Formula; Symmetry; System; Theory; Remark; Result; measured
FePtAs; P-62m; -2.4% biaxial strain in the (0001) plane; DFT-PBE; -; "N(E) within ~0.2 eV of EF 1.181 states/eV per atom; spin polarization near EF -61.98 %; maximum atom-resolved spin moment 2.624 μ_B; total energy per atom referenced to zero strain 8.393 meV atom⁻¹; direction-averaged in-plane stress σip (positive for tension) -2.911 GPa"; -
Sr2HfRuO6; I4/m; -; DFT-PBE; -; "N(E) within ~0.2 eV of EF 0.267 states/eV per atom; spin polarization near EF -98.47 %; maximum atom-resolved spin moment 1.211 μ_B"; -
HfMoN; P3m1; -; TPSS; -; "N(E) within ~0.2 eV of EF 0.315 states/eV per atom; Fermi-surface average of vF 5.682 10⁵ m/s"; -
Nb3WS4Se4; -; freestanding sheet, +1% uniaxial strain in its plane, at right angles to a shortest lattice vector; WC; -; N(E) within ~0.2 eV of EF 0.613 states/eV per atom; -
BaLaFeTiO6; F-43m; -; SCAN; doubtful: the run may have ended in a false, metastable or unconverged electronic or spin state; "N(E) within ~0.2 eV of EF 0.674 states/eV per atom; spin polarization near EF -44.37 %; maximum atom-resolved spin moment 1.936 μ_B"; -
CoFe; P-6m2; -; DFT-r2SCAN; -; "N(E) within ~0.2 eV of EF 1.669 states/eV per atom; Fermi-surface average of vF 2.624 10⁵ m/s; VRH shear modulus G 154.3 GPa; isotropic Young's modulus in the Voigt–Reuss–Hill (VRH) scheme 396.5 GPa; elastic modulus C11 547.0 GPa; elastic modulus C12 194.9 GPa"; -
bct Sn; I4/mmm; -; PBE+SOC; -; "N(E) within ~0.2 eV of EF 0.524 states/eV per atom; Fermi-surface average of vF 15.05 10⁵ m/s"; -
dimolybdenum nitride; I4_1/amd; -; DFT-PBEsol; -; N(E) within ~0.2 eV of EF 0.658 states/eV per atom; -
LaTaTe; P4/nmm; at 4 GPa; PW91; -; N(E) within ~0.2 eV of EF 1.492 states/eV per atom; -
CuZnAs; F-43m; -; PBE+D3(BJ); -; N(E) within ~0.2 eV of EF 0.110 states/eV per atom; -
Ni2In3; P-3m1; at 9 GPa; DFT-PBE; -; N(E) within ~0.2 eV of EF 0.303 states/eV per atom; -
B2 TiRu; -; at 7.5 GPa; DFT-PBE; -; "N(E) within ~0.2 eV of EF 0.256 states/eV per atom; Fermi-surface average of vF 7.533 10⁵ m/s"; -
SrMg2Pb; P4/mmm; -; DFT-PBEsol; -; "N(E) within ~0.2 eV of EF 0.512 states/eV per atom; Fermi-surface average of vF 6.414 10⁵ m/s"; -
ReSeTe; P-6m2; -; PBE+D3(BJ); -; "N(E) within ~0.2 eV of EF 0.855 states/eV per atom; spin polarization near EF 13.39 %; maximum atom-resolved spin moment 0.536 μ_B"; -
W4Mo3; C2/m; +1.5% uniaxial strain along [001], other dimensions held; DFT-PBEsol; -; "N(E) within ~0.2 eV of EF 0.536 states/eV per atom; total energy per atom referenced to zero strain 4.641 meV atom⁻¹; uniaxial stress (tension positive) 6.778 GPa"; -
TiPt2NiSi4; Pm; -2% biaxial strain in the (010) plane; DFT-PBEsol; -; "N(E) within ~0.2 eV of EF 0.552 states/eV per atom; total energy per atom referenced to zero strain 6.858 meV atom⁻¹; direction-averaged in-plane stress σip (positive for tension) -3.814 GPa"; -
Ni4GeSi3; R3; -1.5% biaxial strain in the (11-20) plane; DFT-r2SCAN; -; "N(E) within ~0.2 eV of EF 0.310 states/eV per atom; total energy per atom referenced to zero strain 4.322 meV atom⁻¹; direction-averaged in-plane stress σip (positive for tension) -3.912 GPa"; -
VS2; -; sheet, on the lattice of TaS2; DFT-PBEsol; -; "N(E) within ~0.2 eV of EF 0.423 states/eV per atom; spin polarization near EF -46.01 %; maximum atom-resolved spin moment 0.798 μ_B"; -
Ag3Ni2In; P-6m2; -1% biaxial strain in the (0001) plane; DFT-PBEsol; -; "N(E) within ~0.2 eV of EF 0.609 states/eV per atom; direction-averaged in-plane stress σip (positive for tension) -2.104 GPa"; -
hexagonal barium cobaltite; -; -; WC; -; "N(E) within ~0.2 eV of EF 0.457 states/eV per atom; spin polarization near EF -94.01 %; maximum atom-resolved spin moment 0.777 μ_B"; ordered moment 0.53 μB (hexagonal, chains of face-sharing CoO6 octahedra, for Co, neutron powder diffraction)
Ta2TiMoC2; P3m1; -; SCAN; -; N(E) within ~0.2 eV of EF 0.543 states/eV per atom; -
RuMoNiSi6; I4mm; at 4.5 GPa; LAK; -; N(E) within ~0.2 eV of EF 0.319 states/eV per atom; -
Ni2PAs; P-6m2; +3% biaxial strain in the (0001) plane, other dimensions held; DFT (LDA); -; "N(E) within ~0.2 eV of EF 0.595 states/eV per atom; total energy per atom referenced to zero strain 27.77 meV atom⁻¹; direction-averaged in-plane stress σip (positive for tension) 10.49 GPa"; -
Mn6InGeC2; P4/mmm; -; DFT-PBE; -; "N(E) within ~0.2 eV of EF 0.764 states/eV per atom; spin polarization near EF -43.57 %; maximum atom-resolved spin moment 2.211 μ_B"; -